compound	space group	system	measured	method	result
ScGaAlN$_{3}$	Imm2	-1% biaxial strain parallel to (001)	-	DFT (r2SCAN)	cell length a 2.974 Å; lattice parameter b 4.308 Å; lattice constant c 9.024 Å; ρ$_{calc}$ 5.276 g cm⁻³; mean nearest-neighbour distance 2.059 Å; shortest center-to-vertex distance in the N coordination polyhedron 2.020 Å
Al$_{4}$SiC$_{4}$	P6$_{3}$mc	uniaxially strained by +0.75% along [11$\bar{2}$0]	-	PET-OMat-S (machine-learned potential)	strain energy per atom 0.576 meV atom⁻¹; tension-positive uniaxial stress 2.174 GPa
In2GaAlAs4	I-4	-	-	hybrid DFT (HSE06)	formation energy from the elements -0.4 eV/atom
NbCuZn	P$\bar{6}$m2	-	-	DFT (PBEsol)	cell volume per atom 14 Å3/atom
full-Heusler ScPd$_{2}$Sn	-	-	-	AM05	average DOS within approximately ±0.2 eV of the Fermi level 0.471 states/eV per atom; mean Fermi speed 4.971 10⁵ m/s
rock-salt SnTe	Fm$\bar{3}$m	-	volume = 31.55 Å³/atom (diffraction)	PET-OMAD-S (machine-learned potential)	cell volume per atom 31 Å3/atom
ZrVNbN3	P3m1	-	-	hybrid DFT (HSE06)	stiffness matrix element C33 472.4 GPa; stiffness matrix element C44 202.0 GPa; ν$_{VRH}$ 0.306; polycrystalline P-wave velocity 8.130 km/s; shear sound speed (polycrystalline) 4.301 km/s; θ$_{D}$ from the mean sound velocity 658.9 K
BeCdZn$_{4}$S$_{2}$TeSe$_{3}$	P1	-	-	r²SCAN+D3(BJ)	mean electronic dielectric constant ε$_{∞}$ 6.302; directionally averaged long-wavelength refractive index 2.510